PBE run on monoclinic InN6Sc5 [P2/m], +1% [010] uniaxial strain finished: volume = 12 Å3/atom
optB88-vdW run on trigonal S3TeZr2 [P3m1] finished: volume = 25 Å3/atom
PBEsol run on Pt4B3 [C2/c] finished: volume = 12 Å3/atom
r2SCAN run on HfNi2Si2 [I4/mmm] finished: volume = 13 Å3/atom
PET-OMat-S (machine-learned potential) run on cubic GdRu3 [Pm-3m] finished: volume = 17 Å3/atom
MACE-MPA-0 (machine-learned potential) run on trigonal CaGaHSn [P3m1] finished: volume = 20 Å3/atom [measured: volume 20.68 Å³/atom (diffraction)]
MEAM (force field) run on Mg [R-3m] finished: volume = 23 Å3/atom [measured: Mg (P63/mmc): volume 23.79 Å³/atom (diffraction)]
CHGNet 0.3.0 (machine-learned potential) run on monoclinic AlAs2Ga [Cm], +0.75% [100] uniaxial strain finished: volume = 24 Å3/atom
PBE+D3(BJ) run on orthorhombic AlBNP [Pmm2] finished: volume = 12 Å3/atom
PBE run on CuCo5O6 [P3m1], at 8 GPa finished: volume = 11 Å3/atom
PBEsol run on monoclinic Mg4SSe3 [Pm] finished: volume = 25 Å3/atom
CHGNet 0.3.0 (machine-learned potential) run on GeSiO4 [I41/amd] finished: volume = 10 Å3/atom
SevenNet-l3i5 (machine-learned potential) run on tetragonal Ni3P8Ti4 [P-4m2] finished: volume = 13 Å3/atom
MACE-MPA-0 (machine-learned potential) run on tetragonal indium vanadate [I41/a], +1.5% [110] uniaxial strain finished: volume = 11 Å3/atom [measured: unstrained InVO4 (Cmcm): volume 13.53 Å³/atom (diffraction)]
PET-OMat-S (machine-learned potential) run on orthorhombic Nb2O8TaV [Cmm2], biaxially strained by -1.5% in the (001) plane finished: volume = 12 Å3/atom
PBE run on tetragonal Bi9CoHf4Zr [P4/n] finished: volume = 26 Å3/atom
PBE run on orthorhombic calcium titanium oxide [Amm2] finished: volume = 12 Å3/atom [measured: CaTiO3 (Pnma): volume 11.17 Å³/atom (diffraction)]
PBEsol run on PdNi3Si4 [Pm] finished: volume = 13 Å3/atom
PET-OMat-S (machine-learned potential) run on TaVWN3 [Amm2], -2.4% uniaxial strain along [001] finished: volume = 10 Å3/atom
PBE+D3(BJ) run on rock salt potassium bromide [Fm-3m], at 2 gigapascals finished: volume = 32 Å3/atom [measured: KBr (Fm-3m) at ambient pressure: volume 35.94 Å³/atom (diffraction)]
PBEsol run on hexagonal Rb3Sb [P63/mmc], +1.2% biaxial strain in the (0001) plane finished: volume = 49 Å3/atom
PBEsol run on SrBaZr2O6 [P4/mmm] finished: volume = 14 Å3/atom
r2SCAN run on Cd4Te3Se [P-43m], +3% biaxial strain in the (111) plane finished: volume = 35 Å3/atom
PBE run on orthorhombic AlGaTi2 [Cmmm], biaxially strained by -0.75% in the (100) plane finished: volume = 16 Å3/atom
PBE run on orthorhombic potassium nitrate [Pmmn], relaxed from P21/m finished: volume = 15 Å3/atom [measured: KNO3 (R3m): volume 15.53 Å³/atom (298 K, diffraction)]
PET-MAD-S 1.6 (machine-learned potential) run on orthorhombic O9Pb3TiZr2 [Amm2] finished: volume = 14 Å3/atom
PBE run on orthorhombic sodium peroxide [Immm] finished: volume = 14 Å3/atom [measured: NaO (P-62m): volume 12.48 Å³/atom (diffraction)]
PBEsol run on orthorhombic AsBInSb [Pmm2], at 1.5 gigapascals finished: volume = 22 Å3/atom
PET-OMat-S (machine-learned potential) run on 4H-silicon carbide, relaxed from P63mc finished: volume = 10 Å3/atom [measured: SiC (R3m): volume 10.36 Å³/atom (diffraction)]
PBEsol run on monoclinic Ga2N3Y [Cm], at 7.5 gigapascals finished: volume = 13 Å3/atom
PBE run on RuNbO4 [Cmmm], at 10 GPa finished: volume = 11 Å3/atom
PBE run on AgNiCu2 [P4mm] finished: volume = 13 Å3/atom